Experimentally, Cu2P2O7 (C2/m) has a volume of 10.91 Å³/atom (diffraction). According to PBEsol, beta-copper(II) diphosphate has an average volume per atom of 11 Å³ per atom. According to PBEsol, ZrAu2 (space group I4/mmm) has an average volume per atom of 18 Å³ per atom. Experiment gives unstrained Te (P3121) a volume of 33.94 Å³/atom (diffraction). At the PET-MAD-S 1.6 (machine-learned potential) level, trigonal tellurium (space group P3121, no. 152) (-0.5% (0001) biaxial strain) shows an average volume per atom of 36 Å³ per atom. In the lab, CdS (F-43m) shows a volume of 24.81 Å³/atom (diffraction). At the PET-MAD-S 1.6 (machine-learned potential) level, CdS (space group P63mc) (started as P63mc) shows an average volume per atom of 25 Å³ per atom. At the rev-vdW-DF2 level, rhombohedral ordered Ge0.75Si0.25 (space group R-3m, no. 166) shows an average volume per atom of 23 Å³ per atom. As measured, NaV2O5 (Pmmn) has a volume of 12.25 Å³/atom (295 K, diffraction). At the PBEsol level, alpha′-NaV2O5 (Pmmn before relaxation) shows an average volume per atom of 12 Å³ per atom. At the r2SCAN level, tetragonal Ba2ZrSnO6 (space group P4/mmm, no. 123) shows an average volume per atom of 15 Å³ per atom. At the PBEsol level, cubic Cs2HgBiF6 (space group Fm-3m, no. 225) (P = 4 GPa) shows an average volume per atom of 20 Å³ per atom. At the GFN1-xTB (tight binding) level, monoclinic ordered In0.75Ga0.25N (space group Pm, no. 6) shows an average volume per atom of 16 Å³ per atom. At the PBE level, rhombohedral TiZr2Si (space group R-3m, no. 166) (remark: not the ground state) shows an average volume per atom of 19 Å³ per atom. When NaNbO3 (Pbcm) is measured, the volume is 11.88 Å³/atom (diffraction). According to PBEsol, rhombohedral NaNbO3 (sodium metaniobate) (space group R3m, no. 160) has an average volume per atom of 12 Å³ per atom. At the revPBE level, trigonal GeSi2 (space group P-3m1, no. 164) shows an average volume per atom of 22 Å³ per atom. According to PET-OMAD-S (machine-learned potential), cubic PtAg2 (space group Fm-3m, no. 225) has an average volume per atom of 20 Å³ per atom. At the PBE level, orthorhombic Ho3Ru6Co2B6 (space group Fmmm, no. 69) shows an average volume per atom of 13 Å³ per atom. At the rev-vdW-DF2 level, hexagonal GST147 (space group P-3m1, no. 164) shows an average volume per atom of 32 Å³ per atom. Measurements on Zn3P2 (P42/nmc) find a volume of 18.59 Å³/atom (diffraction). According to PET-OMAD-S+D3(BJ) (machine-learned potential), α-trizinc diphosphide (space group P42/nmc, no. 137) has an average volume per atom of 17 Å³ per atom.